Computed values

Crystal  Space group  Case  experiment  Method  Theoretical electronic band gap [eV]
trigonal K2GeF6  -  -  -  HSE06@PBE  8.46
rutile GeO2  -  initially in the rutile phase  band gap = 4.68 eV (rutile)  LDA  1.73
RuCoNi2Si8  Cm  -  -  GGA-PBEsol  0.00
Al2GaAs3  I-4m2  -  -  GGA-PBE  1.10
MgCd3Te4  Cm  Cm order with 46% unlike pairs  -  GGA-PBEsol  1.07
In3As2Sb  P3m1  -0.75% uniaxial strain parallel to [11-20]  -  r²SCAN  0.00
CdZnSe2  Cm  -1.6% biaxial strain in the (001) plane  unstrained CdZnSe2 (alloy, F-43m): band gap = 2.1 eV (experimental value quoted from Adachi's 2009 compilation)  HSE06@PBE  1.78
HfTi2Ta3N6  Pmm2  +1.5% uniaxial strain along [001]  -  GGA-PBE  0.00
MgZn2S3  P3m1  -  -  HSE06@PBE  3.51
HfSSe  P3m1  -  -  PBE0  2.01
alpha-Ga4GeO8  -  -  -  HSE06@PBE  4.07
ordered AlP0.5Sb0.5  R3m  (0001) biaxial strain, ε = -1%  -  GW (G0W0@PBE)  1.13
AuBr  P42/ncm  -  -  r²SCAN+rVV10  1.75
InGaAl2O6  R3  -  -  revPBE+D3(BJ)  3.14
ordered Ba0.5Ca0.5H2  Pmn21  keeping the SrCaH4 lattice  -  PBEsol+D3(BJ)  1.72
Ni4PtGe  P-6m2  -  -  TPSS  0.00
ordered AlAs0.5Sb0.5  C222  -  -  GGA-PBE  1.20
Sc2LaAlO6  R3  at 12 GPa  -  LDA  4.10
In3AlP2As2  Cm  -  -  GLLB-SC  1.37
W3Ta3PtAg  Pmmm  -  -  LDA (VWN)  0.00
ZrO2  P42/nmc  -1.5% uniaxial strain parallel to [001]  unstrained ZrO2 (tetragonal, P42/nmc): band gap = 5.8 eV  HSE06@PBE  5.93
Ti2SiGe  Pmmm  +1% biaxial strain in the (001) plane  -  r²SCAN  0.00
hexagonal CdS  -  (0001) biaxial strain, ε = -1.2%  unstrained CdS (P63mc): band gap = 2.42 eV  LDA  0.99
YNi2B2C  I4/mmm  -1% uniaxial strain parallel to [001]  unstrained YNi2B2C (I4/mmm): band gap = 0 eV (a metal, no gap)  r²SCAN  0.00
KLiH2O2  C2  -  -  r²SCAN+D3(BJ)  3.93
BaSrHfSnO6  P4/n  -  -  HSE06@PBE  5.90
K2TaNbO6  P4mm  -  KTa0.5Nb0.5O3 (alloy): band gap = 3.6 eV  GW (G0W0@PBE)  2.97
RbLuPI  R3m  at 4 GPa  -  HSE06@PBE  2.66
ordered Si0.5Ge0.5  Cm  +3% axial strain along [100] at fixed cross-section  Si0.5Ge0.5 (alloy, amorphous): optical gap = 1.45 eV (film, hydrogenated a-Si,Ge:H, about 50 at.% Ge, glow discharge, Tauc plot)  GLLB-SC  0.48
Mg2Cd2HgS5  R3m  -2.25% axial strain along [0001] at fixed cross-section  -  GGA-PBEsol  0.88
W2MoVS8  Pmm2  +2% uniaxial strain along [001], other dimensions held  -  vdW-DF-C09  0.00
ordered Sn0.75Si0.25C  Amm2  Imm2-ordered  -  vdW-DF-cx  0.86